- tetragonal zirconium dioxide, +3% equibiaxial strain in (001): rVV10 calculated electronic band gap 3.4 eV; vs experiment: unstrained ZrO2 (tetragonal, P42/nmc): band gap 5.8 eV
- GaAlN2 (R-3m): DFT (LDA) mean atomic volume 9 Å3/atom
- ScInN2 (I-42d): PET-OMat-S (machine-learned potential) mean atomic volume 15 Å3/atom
- L10 TiGa (P4/mmm): DFT-PBE ρ_0λ within the basal plane 8.602 10⁻¹⁶ Ω m², ρλ along the c-axis 12.54 10⁻¹⁶ Ω m²
- zinc-blende cadmium sulphide (F-43m): PET-OMAD-S (machine-learned potential) Poisson's ratio ν_H in the Hill approximation 0.374, longitudinal acoustic velocity (polycrystalline average) 4.114 km s⁻¹, polycrystalline transverse sound velocity 1.846 km s⁻¹, Debye temperature derived from elastic moduli 212.7 K; vs experiment: CdS (P63mc): Poisson's ratio 0.364 (isotropic average of measured elastic constants), longitudinal speed of sound 4.5 km/s (single crystal, 300 K, piezoelectrically active mode), transverse speed of sound 1.79 km/s, Debye temperature 210 K (300 K)
- IrSn2 (Fm-3m): PW91 E_form -0.3 eV per atom
- Ca3GeN (Pm-3m): DFT-PBEsol compression modulus 60 GPa
- rock-salt niobium monocarbide (Fm-3m), [001] axis strained uniaxially by +1.5%: DFT-r2SCAN mean atomic volume 11 Å3/atom; vs experiment: unstrained NbC (Fm-3m): volume 11.16 Å³/atom (diffraction)
- Ta3Ru2Ga (P4/mmm): DFT-PBEsol room-temperature resistivity 51 μΩ-cm
- cubic indium phosphide (F-43m), +1% equibiaxial strain in (111): PW91 (remark: doubtful: the gap is so narrow that the bands may be inverted) conduction-band effective mass 0.03 mₑ; vs experiment: unstrained InP (zincblende, F-43m): electron mass 0.077 m_e (300 K)
- stishovite (silica) (P4_2/mnm): TASK hole effective mass (harmonic mean over directions) 1.162 mₑ
- LuYO3 (P3m1): DFT-PBEsol isotropically averaged refractive index n(λ → ∞) 2.137, extraordinary minus ordinary refractive index -0.038
- KSnP (P6_3/mmc): PBEsol+D3 E_form -0.1 eV per atom
- vanadium arsenide (P6_3/mmc): DFT (LDA) N(E) within ~0.2 eV of E_F 0.664 states/eV per atom, mean carrier speed at the Fermi energy 2.183 10⁵ m/s
- 2H-silicon carbide (P6_3mc), +1% equibiaxial strain in (10-10): DFT-PBE mean atomic volume 11 Å3/atom; vs experiment: unstrained SiC (P63mc): volume 10.34 Å³/atom (diffraction)
- zinc telluride (R3m): optB86b-vdW mean atomic volume 29 Å3/atom; vs experiment: ZnTe (F-43m): volume 28.22 Å³/atom (diffraction)
- boron thiophosphate (I-4): PET-OMAD-S (machine-learned potential) frequency of the lowest Γ-point optical mode (negative values denote imaginary frequencies) 120.1 cm⁻¹
- zinc-blende AlAs (F-43m), +0.5% uniaxial strain along [001]: PBE+D3 (remark: doubtful) mean atomic volume 23 Å3/atom; vs experiment: unstrained AlAs (F-43m): volume 22.67 Å³/atom (diffraction)
- HgZnSe2 (R3m): PET-OMAD-S (machine-learned potential) E_form -0.4 eV per atom
- B2 CoAl (Pm-3m), at 3 GPa: DFT-PBEsol cell length a 2.808 angstrom, ρ 6.443 g/cc, mean nearest-neighbor separation 2.432 angstrom, shortest Al–neighbor distance in the first coordination shell 2.432 angstrom, first-shell Al bond distance (max.) 2.432 angstrom, dilatation ΔV/V -1.448 %; vs experiment: CoAl (B2, Pm-3m) at ambient pressure: a = 2.863 Å; CoAl (Pm-3m) at ambient pressure: density 6.07 g/cm³ (pycnometric)
- ZrSiC2 (P3m1): DFT-PBEsol (remark: doubtful) static relative permittivity 22
- rubidium azide (P4/mmm): GW (G0W0 from LDA) calculated minimum direct band gap 6.677 eV
- Mg3ZnO4 (Pm-3m), -1% equibiaxial strain in (001): DFT-PBE calculated minimum direct band gap 3.251 eV
- frankdicksonite (barium fluoride), -1% equibiaxial strain in (111): DFT-PBEsol total energy per atom referenced to zero strain 1.505 meV per atom, mean biaxial stress (tension positive) -1.002 GPa
- CSi7 (P-4m2): DFT-PBEsol N(E) within ~0.2 eV of E_F 0.057 states/eV per atom
- zinc-blende ZnS (F-43m), +0.8% equibiaxial strain in (001): DFT-PBE conduction-band effective mass 0.18 mₑ; vs experiment: unstrained ZnS (cubic, F-43m): electron mass 0.34 m_e
- MoZrTiN3 (I4mm): SevenNet-0 (machine-learned potential) compression modulus 238 GPa
- Cd2HgS3 (P3m1): GW (G0W0 from PBE) calculated electronic band gap 1.0 eV
- fcc vanadium dihydride: DFT-PBEsol mean atomic volume 6 Å3/atom; vs experiment: volume 6.49 Å³/atom (diffraction)
- lanthanum lutetium oxide (P-6m2): HSE03 calculated minimum direct band gap 3.236 eV; vs experiment: LaLuO3 (perovskite, Pnma): optical gap 5.6 eV
- MgAg2Al (Fm-3m): DFT-PBEsol N(E) within ~0.2 eV of E_F 0.209 states/eV per atom, mean carrier speed at the Fermi energy 12.96 10⁵ m/s, G_Hill 35.32 GPa, Young's modulus (Voigt–Reuss–Hill average) 94.13 GPa, single-crystal elastic constant C11 112.0 GPa, single-crystal elastic constant C12 84.53 GPa
- ZrNbCN (P3m1): SevenNet-l3i5 (machine-learned potential) frequency of the lowest Γ-point optical mode (negative values denote imaginary frequencies) 184.4 cm⁻¹